DFT results

AgCNS (R3m)
functional: DFT-PBEsol
remark: without LO-TO splitting
highest Γ-point phonon frequency: 2164 1/cm
measured: AgCNS (C2/c): highest zone-centre phonon = 2150 cm⁻¹ (powder, Raman)

Zr₃TiSi₄ (zirconium titanium silicide) (Pm)
functional: DFT-PBEsol
minimum optical phonon frequency ω_min at the Γ point (imaginary modes negative): 148.3 1/cm
λ_ep: 0.142
electronic MFP λ_e (T = 300 K): 15.24 nm

MgCd₃STe₃ (R3m)
functional: DFT-PBEsol
cell volume per atom: 31.4 Å³/atom

CsRb2InBr2Cl2 (P2/m)
functional: SCAN+rVV10
CBM effective mass: 0.73 m_0

In3Ga5P2As6 (R3m), +1.6% biaxial strain in the (0001) plane, other dimensions held
functional: DFT (r2SCAN)
minimum optical phonon frequency ω_min at the Γ point (imaginary modes negative): 27.75 1/cm

L10 NiPd
functional: LDA (VWN)
density of states within about 0.2 eV of the Fermi energy: 1.730 states/eV per atom
average Fermi velocity: 2.691 10⁵ m/s
spin polarization ratio near the Fermi energy: -72.41 %
largest atomic spin magnetic moment: 0.754 Bohr magnetons

AuCuAl₂Se₄ (gold copper aluminum selenide) (I-4), applied [100]–[001] shear of +2.25%
functional: hybrid DFT (HSE06)
remark: without LO-TO splitting
highest Γ-point phonon frequency: 369 1/cm

Sr2PtCo3 (R-3m)
functional: hybrid DFT (HSE06)
theoretical bandgap energy: 0.00 eV

Pb₅STe₄ (R3m)
functional: MS1
CBM effective mass: 0.40 m_0

Fr₂CsH₃ (francium cesium hydride) (I4/mmm)
functional: DFT (LDA)
CBM effective mass: 0.38 m_0

monoclinic NO₂ (P2₁/c), at p = 4 GPa
functional: PBEsol+D3
minimum optical phonon frequency ω_min at the Γ point (imaginary modes negative): 63.82 1/cm

NaCrTiS₄ (sodium chromium titanium sulfide) (Cm), at p = 2.5 GPa
functional: DFT-PBEsol
largest atomic spin magnetic moment: 2.518 Bohr magnetons